First-principles data

Calculations on neutral H in an interstitial position in YKO₂ in #194 (32-atom cell) with hybrid DFT (HSE06) yield a calculated maximum bandgap in the neighbourhood of the Fermi energy of 5.045 eV and a calculated energy separation between the highest filled and lowest empty states of 0.000 eV.

With hybrid DFT (HSE06), we obtain for Pt at the Si position in beta-Si₃N₄ in #176 (1 in 18) a calculated maximum bandgap in the neighbourhood of the Fermi energy of 2.031 eV and a calculated energy separation between the highest filled and lowest empty states of 1.622 eV. In the lab, undoped Si3N4 (amorphous) shows a band gap of 5.0 eV (approximate value).

Calculations on Bi at the In position in NbInO₄ in #13 (1 in 4) with AK13 yield a calculated maximum bandgap in the neighbourhood of the Fermi energy of 2.961 eV and a calculated energy separation between the highest filled and lowest empty states of 2.961 eV.

Calculations on H at the O position in cubic CaSiO₃ perovskite in #221 (1 in 24) with TPSSh yield a calculated maximum bandgap in the neighbourhood of the Fermi energy of 3.668 eV, a calculated energy separation between the highest filled and lowest empty states of 1.012 eV, a net spin magnetic moment per cell of 0.999 Bohr magnetons and a highest spin moment of any atom of 0.191 Bohr magnetons.

Calculations on neutral antisite Ga on the Al sublattice in AlGa₂InP₄ in #25 (32-atom cell) with hybrid DFT (HSE06) yield a calculated maximum bandgap in the neighbourhood of the Fermi energy of 2.243 eV and a calculated energy separation between the highest filled and lowest empty states of 2.243 eV.

Calculations on a neutral O vacancy (next to 2 Fe and 2 Zr) in ZrFe₂O₅ in #63 (48-atom cell) with DD-r2SCANH (remark: doubtful: the result may owe much to the strain of another method's geometry) yield a calculated maximum bandgap in the neighbourhood of the Fermi energy of 1.317 eV and a calculated energy separation between the highest filled and lowest empty states of 0.546 eV.

With GFN1-xTB (tight binding), we obtain for Br substituting for I in BeAg2I4 in I-42m (5% Br) a calculated maximum bandgap in the neighbourhood of the Fermi energy of 3.435 eV and a calculated energy separation between the highest filled and lowest empty states of 3.435 eV.

Calculations on CoBaS₂O₈ in #12 with hybrid DFT (HSE06) yield a calculated maximum bandgap in the neighbourhood of the Fermi energy of 4.854 eV, a calculated energy separation between the highest filled and lowest empty states of 4.854 eV and a highest spin moment of any atom of 2.712 Bohr magnetons.

Calculations on Cd₄CsP₃ in #123 with r2SCAN+D4+SOC yield a calculated maximum bandgap in the neighbourhood of the Fermi energy of 0.784 eV and a calculated energy separation between the highest filled and lowest empty states of 0.784 eV.

With hybrid DFT (HSE06), we obtain for P at the Se position (site 2 of 3) in Pb₅Mg₂S₄Se₃ in #8 (1 in 9) a calculated maximum bandgap in the neighbourhood of the Fermi energy of 0.621 eV and a calculated energy separation between the highest filled and lowest empty states of 0.000 eV.

With HISS, we obtain for a neutral La vacancy in LaYSc2O6 in Pmn21 (40-atom cell) a calculated maximum bandgap in the neighbourhood of the Fermi energy of 3.852 eV, a calculated energy separation between the highest filled and lowest empty states of 2.602 eV, a net spin magnetic moment per cell of 3 Bohr magnetons and a highest spin moment of any atom of 0.840 Bohr magnetons.

Calculations on a neutral Os vacancy in NbOsSb in F-43m (24-atom cell) with hybrid DFT (HSE06) (remark: doubtful) yield a calculated maximum bandgap in the neighbourhood of the Fermi energy of 0.675 eV, a net spin magnetic moment per cell of 2 Bohr magnetons and a highest spin moment of any atom of 0.347 Bohr magnetons.

Calculations on Ta substituting for Cu (site 1 of 2) in Cu3Nb2O8 in P-1 (1 in 6) with DFT (r2SCAN) (remark: not the ground state) yield a calculated maximum bandgap in the neighbourhood of the Fermi energy of 1.021 eV and a calculated energy separation between the highest filled and lowest empty states of 0.000 eV. Experimentally, Cu3Nb2O8 (P-1) has a band gap of 2.5 eV (film, 145 nm, 295 K, UV-vis absorption edge).

Calculations on AlGa₅N₅As in #156 with hybrid DFT (HSE06) yield a calculated maximum bandgap in the neighbourhood of the Fermi energy of 0.206 eV and a calculated energy separation between the highest filled and lowest empty states of 0.206 eV.

Calculations on a neutral As vacancy (site 2 of 2) in ordered In₀.₅Ga₀.₅As in #26 (32-atom cell) with DFT (LDA) yield a calculated maximum bandgap in the neighbourhood of the Fermi energy of 0.339 eV and a calculated energy separation between the highest filled and lowest empty states of 0.000 eV. In experiments on In0.5Ga0.5As (alloy, F-43m), the band gap is 0.72 eV (polycrystal, 300 K, direct, n = 5e16 to 2.5e18 cm-3, photoconductivity).

Calculations on a neutral vanadium vacancy in VKCl₆ in #216 (32-atom cell) with hybrid DFT (HSE06) (remark: doubtful) yield a calculated maximum bandgap in the neighbourhood of the Fermi energy of 1.053 eV.

With hybrid DFT (HSE06), we obtain for As at the Si position in sillimanite (Al₂SiO₅) in #62 (1 in 4) a calculated maximum bandgap in the neighbourhood of the Fermi energy of 2.530 eV, a calculated energy separation between the highest filled and lowest empty states of 1.794 eV, a net spin magnetic moment per cell of 1 Bohr magnetons and a highest spin moment of any atom of 0.205 Bohr magnetons. Experiment gives undoped Al2SiO5 (Pnma) a band gap of 9.1 eV (single crystal, XPS valence edge plus core-level electron energy loss onset).

Calculations on Ru at the vanadium position in monazite-type VLaO₄ (1 in 4) with hybrid DFT (HSE06) yield a calculated maximum bandgap in the neighbourhood of the Fermi energy of 2.092 eV, a calculated energy separation between the highest filled and lowest empty states of 2.092 eV, a net spin magnetic moment per cell of 1 Bohr magnetons and a highest spin moment of any atom of 0.530 Bohr magnetons. In experiments on undoped VLaO4 (monoclinic monazite, P21/c), the band gap is 3.5 eV (powder).

With HISS, we obtain for Sn₄Ge₂S₃Te₃ in #6 a calculated maximum bandgap in the neighbourhood of the Fermi energy of 0.504 eV and a calculated energy separation between the highest filled and lowest empty states of 0.504 eV.

With HSE06+D3, we obtain for Cl at the I position in PtBr₂I₂ in #65 (1 in 10) a calculated maximum bandgap in the neighbourhood of the Fermi energy of 1.173 eV and a calculated energy separation between the highest filled and lowest empty states of 1.173 eV.

With HSE12, we obtain for Pd₅Na₁₀S₉O in #1 (middle pair) a calculated maximum bandgap in the neighbourhood of the Fermi energy of 2.505 eV and a calculated energy separation between the highest filled and lowest empty states of 2.505 eV.

With hybrid DFT (HSE06), we obtain for a neutral K self-interstitial in LaK₂RbBr₆ in #146 (40-atom cell) a calculated maximum bandgap in the neighbourhood of the Fermi energy of 5.180 eV, a calculated energy separation between the highest filled and lowest empty states of 0.296 eV, a net spin magnetic moment per cell of 1 Bohr magnetons and a highest spin moment of any atom of 0.427 Bohr magnetons.

With DFT (r2SCAN), we obtain for BiOsBa₂O₆ in #148 (remark: not the ground state) a calculated maximum bandgap in the neighbourhood of the Fermi energy of 1.066 eV and a calculated energy separation between the highest filled and lowest empty states of 1.066 eV.

With DD-r2SCANH, we obtain for TiHf₂SiO₈ in #119 a calculated maximum bandgap in the neighbourhood of the Fermi energy of 6.539 eV and a calculated energy separation between the highest filled and lowest empty states of 6.539 eV.

With B3PW91, we obtain for Si at the N position in La₄NS₃Cl₃ in #186 (1 in 4) a calculated maximum bandgap in the neighbourhood of the Fermi energy of 1.419 eV, a calculated energy separation between the highest filled and lowest empty states of 1.066 eV, a net spin magnetic moment per cell of 1 Bohr magnetons and a highest spin moment of any atom of 0.214 Bohr magnetons.

With WC, we obtain for a neutral Ge-on-Cl antisite (site 2 of 2) in Li2PbGeCl6 in R3 (40-atom cell) a calculated maximum bandgap in the neighbourhood of the Fermi energy of 1.367 eV and a calculated energy separation between the highest filled and lowest empty states of 0.629 eV.

With hybrid DFT (HSE06), we obtain for neutral antisite As on the Al sublattice (next to 2 As and 2 P) in Al₄In₄P₃As₅ in #8 (32-atom cell) a calculated maximum bandgap in the neighbourhood of the Fermi energy of 0.782 eV and a calculated energy separation between the highest filled and lowest empty states of 0.782 eV.

Calculations on W₄SiSe₇ in #12 (middle pair) with hybrid DFT (HSE06) yield a calculated maximum bandgap in the neighbourhood of the Fermi energy of 0.746 eV and a calculated energy separation between the highest filled and lowest empty states of 0.000 eV.

With DFT (LDA), we obtain for N at the C position (next to 3 Si) in SnSi₆C₇ in #146 (4.76% N) a calculated maximum bandgap in the neighbourhood of the Fermi energy of 1.491 eV and a calculated energy separation between the highest filled and lowest empty states of 0.000 eV.

With DFT (LDA), we obtain for TlGeF₂Br in #2 a calculated maximum bandgap in the neighbourhood of the Fermi energy of 2.928 eV and a calculated energy separation between the highest filled and lowest empty states of 2.928 eV.

Calculations on a sheet of Zr3S2Se4 with hybrid DFT (HSE06) yield a calculated maximum bandgap in the neighbourhood of the Fermi energy of 1.449 eV and a calculated energy separation between the highest filled and lowest empty states of 1.449 eV.

Calculations on Sr3CaSn4O12 in Pm with hybrid DFT (HSE06) yield a calculated maximum bandgap in the neighbourhood of the Fermi energy of 3.741 eV and a calculated energy separation between the highest filled and lowest empty states of 3.741 eV.